Q: What does DFT-PBEsol give for CaCuIn (space group P31m, No. 157)?
A: The density of states within about 0.4 eV of the Fermi energy is 0.567 states/eV per atom.

Task: estimate the DFT-r2SCAN result for ZrPdSn (space group Pnma).
Answer: density of states within about 0.4 eV of the Fermi energy 0.632 states/eV per atom

Task: estimate the DFT-HSE06 result for Mn2AlB2 MAB phase (space group Cmmm).
Answer: density of states within about 0.4 eV of the Fermi energy 0.127 states/eV per atom, spin polarisation in the vicinity of the Fermi level 71.47 % and maximum local spin moment 0.623 Bohr magnetons
In the lab, it shows an ordered moment of 0.71 μB (for Mn, at 1.6 K, by neutron diffraction).

Q: What does DFT-r2SCAN give for a neutral Y-on-Rh antisite in Y2RhSi2 (space group C2/m) (30-atom cell)?
A: The density of states within about 0.4 eV of the Fermi energy is 0.587 states/eV per atom.

Task: estimate the BEEF-vdW result for MoRuGe4 (space group P21/m).
Answer: density of states within about 0.4 eV of the Fermi energy 0.425 states/eV per atom

Q: What does DFT-r2SCAN give for MoGeSi (space group P4/mmm)?
A: The density of states within about 0.4 eV of the Fermi energy is 0.148 states/eV per atom.

Q: What does DFT-PBEsol give for Mn7FePd6Ni2 (space group C2) (remark: not the ground state)?
A: The density of states within about 0.4 eV of the Fermi energy is 0.720 states/eV per atom, the spin polarisation in the vicinity of the Fermi level is -47.01 % and the maximum local spin moment is 3.787 Bohr magnetons.

Q: What does SCAN+rVV10 give for BPTa4 (space group I422, No. 97)?
A: The density of states within about 0.4 eV of the Fermi energy is 0.449 states/eV per atom.

Task: estimate the HSEsol result for O incorporated on the N sublattice (O_N) in N6Sc8Zr (space group R-3, No. 148) (16.7% O doping) (remark: doubtful: the average over energy may be far from the value at the Fermi level itself, and can even change the other way).
Answer: density of states within about 0.4 eV of the Fermi energy 0.327 states/eV per atom

Task: estimate the DFT-PBEsol result for Ga substituting for Si (site 1 of 4) in SnSi4Ge5 (space group R3m) (1 in 16).
Answer: density of states within about 0.4 eV of the Fermi energy 0.091 states/eV per atom

Q: What does r2SCAN+D3(BJ) give for a neutral Pd monovacancy (V_Pd) (site 2 of 3) in GePd3Y4 (space group Pmm2, No. 25) (32 atoms per supercell)?
A: The density of states within about 0.4 eV of the Fermi energy is 0.648 states/eV per atom.

Q: What does DFT-r2SCAN give for a neutral In monovacancy (V_In) in In2LaMg6 (space group P4/mmm, No. 123) (36 atoms per supercell)?
A: The density of states within about 0.4 eV of the Fermi energy is 0.420 states/eV per atom.

Task: estimate the OFR2 result for Ti5NiSb3 (space group P63/mcm).
Answer: density of states within about 0.4 eV of the Fermi energy 0.771 states/eV per atom

Q: What does BEEF-vdW give for a neutral Ta monovacancy (V_Ta) in MoTaW2 (space group Fm-3m, No. 225) (32 atoms per supercell)?
A: The density of states within about 0.4 eV of the Fermi energy is 0.595 states/eV per atom.

Task: estimate the DFT (LDA) result for neutral P on the Sn site (P_Sn) (3-fold site) in P4Sn3 (space group R-3m, No. 166) (28 atoms per supercell).
Answer: density of states within about 0.4 eV of the Fermi energy 0.320 states/eV per atom

Q: What does DFT-r2SCAN give for In incorporated on the Mo sublattice (In_Mo) in D019 Ir3Mo (1 of 6 replaced)?
A: The density of states within about 0.4 eV of the Fermi energy is 0.496 states/eV per atom.

Q: What does DFT-PBEsol give for O incorporated on the C sublattice (O_C) (next to 4 Hf and 2 Nb) in C4Hf3Nb (space group Cmmm, No. 65) (1 of 16 replaced)?
A: The density of states within about 0.4 eV of the Fermi energy is 0.251 states/eV per atom.

Q: What does DFT-HSE06 give for Al incorporated on the Ga sublattice (Al_Ga) (site 2 of 3) in CuGa8Mg2 (space group Cmmm, No. 65) (1 of 24 replaced)?
A: The density of states within about 0.4 eV of the Fermi energy is 0.310 states/eV per atom.

Q: What does DFT-PBEsol give for Mg incorporated on the Mo sublattice (Mg_Mo) (site 1 of 2) in MoN (space group P31c, No. 159) (1 of 24 replaced)?
A: The density of states within about 0.4 eV of the Fermi energy is 0.414 states/eV per atom.

Task: estimate the r2SCAN+SOC result for Sc incorporated on the Ca sublattice (Sc_Ca) in CaIr2NbTi (space group I-4m2, No. 119) (1 of 5 replaced).
Answer: density of states within about 0.4 eV of the Fermi energy 0.599 states/eV per atom

Task: estimate the mBEEF result for CGeY3 (space group Pm-3m, No. 221).
Answer: density of states within about 0.4 eV of the Fermi energy 0.422 states/eV per atom

Q: What does HSEsol give for Ca2Pt3RhSn4 (space group P-4m2, No. 115)?
A: The density of states within about 0.4 eV of the Fermi energy is 0.363 states/eV per atom.

Task: estimate the DFT-PBEsol result for BiScTe3Y3 (space group Amm2, No. 38).
Answer: density of states within about 0.4 eV of the Fermi energy 0.547 states/eV per atom, GH 29.87 GPa, Young's modulus E in the Hill approximation 77.96 GPa, frequency of the highest optical mode at Γ in the computed cell 185.5 cm-1, mixing energy relative to Sc4BiTe3 and Y4BiTe3 in the Cmmm structure 6.403 meV per atom and Poisson's ratio (Voigt–Reuss–Hill average) 0.305

Task: estimate the DFT (LDA) result for O8Ti3W (space group C2, No. 5).
Answer: density of states within about 0.4 eV of the Fermi energy 0.671 states/eV per atom, spin polarisation in the vicinity of the Fermi level 23.58 % and maximum local spin moment 0.302 Bohr magnetons